Calculated properties

Crystal  Space group  Case  experiment  Functional  Remark  Result
1T-zirconium disulphide  -  at the r2SCAN+rVV10 geometry  -  r2SCAN0  -  calculated smallest direct band-gap energy E_g,dir 3.30 eV
C40 chromium disilicide  -  -  a = 4.428, c = 6.369 Å (hexagonal C40)  optB86b-vdW  -  lattice parameter a 4.398 Å; lattice parameter c 6.349 Å
CrF3 (chromic fluoride)  R-3c, rhombohedral  -  -  optB88-vdW  -  cell volume per atom 12 Å3/atom
beta-Ga2O3  C2/m  on the r2SCAN structure  band gap = 4.85 eV (300 K)  DD-RSH-CAM with spin-orbit coupling  -  calculated bandgap energy 5.7 eV
zircon-type scandium(III) phosphate  I41/amd, tetragonal  -  -  revPBE+D3  the highest polar mode's  frequency of the q = 0 transverse optical mode 1043 cm-1
HfMo2  Fd-3m, cubic  r2SCAN-optimized structure  -  RPA  -  E_coh 6.47 eV per atom
Mo3Sb7 (trimolybdenum heptaantimonide)  Im-3m, cubic  -  -  BEEF-vdW  -  magnetic moment 0.0 μB/atom
cubic trihafnium tetranitride  I-43d, cubic  -  volume = 10.75 Å³/atom (diffraction)  r2SCAN+rVV10  -  cell volume per atom 11 Å3/atom
Cr7C3  Pnma  -  -  SCAN  in its own antiferromagnetic order  magnetic moment 0.0 μB/atom
Ba2SmInSe5  Cmc21, orthorhombic  -  volume = 29.67 Å³/atom (153 K, diffraction)  RPBE  -  cell volume per atom 33 Å3/atom
m-gallium monotelluride  -  -  -  B3LYP  it relaxed far from the starting structure; the highest of several in any direction  longitudinal optical phonon frequency at the Γ point 263 cm-1
pyrite-type manganese disulphide  -  -  formation enthalpy = -223.8 kJ/mol (hauerite, 298 K)  BEEF-vdW  -  enthalpy of formation -0.5 eV per atom